- KZnInCl6 [P312]: DFT (r2SCAN) average electron effective mass 0.72 mₑ
- Cr3Ge2W3 [No. 155]: MS1 average DOS within approximately ±0.2 eV of the Fermi level 0.619 states/eV per atom
- La2MgO6Si [No. 148], (0001) in-plane biaxial strain of -2.4%: hybrid DFT (HSE06) mean atomic volume 11 Å³ per atom
- As3B2Ga [No. 44]: PBEsol+D3(BJ) (remark: doubtful: it includes the strain energy of another functional's geometry) formation energy 0.0 eV per atom
- C8H6N2O2Te4 [No. 2], (010) in-plane biaxial strain of +1.5%: rVV10 mean atomic volume 15 Å³ per atom
- CrHfN6Zr4 [No. 12]: AM05 magnetization M 0.1 μB per atom
- CuPd2Sn4 [No. 166]: hybrid DFT (HSE06) (remark: without LO-TO splitting) highest phonon wavenumber at q = 0 (without LO–TO splitting) 210 1/cm
- Bi2Hf6Sn [No. 190]: DFT (PBEsol) (remark: doubtful: a label or description may not fit the structure that was computed) total energy minus that of the P-62m configuration in which 50% of pairs are unlike 30.76 meV atom⁻¹
- Ruddlesden–Popper K2O7SrTa2, -3% [110] uniaxial strain: vdW-DF-cx computed energy gap 2.1 eV; vs experiment: K2O7SrTa2 (I4/mmm): optical gap 3.8 eV (roughly, at an unstated temperature, by diffuse reflectance, on a powder)
- 4H-Ge: PET-OMat-S (machine-learned potential) mean atomic volume 24 Å³ per atom; vs experiment: Ge (Fd-3m): volume 22.63 Å³/atom (diffraction)
- Fe3Mn3Pt2 [No. 166]: DFT (r2SCAN) (remark: not the ground state) mean atomic volume 14 Å³ per atom
- Pt2Sn3 [No. 11]: MS-PBEl average DOS within approximately ±0.2 eV of the Fermi level 0.344 states/eV per atom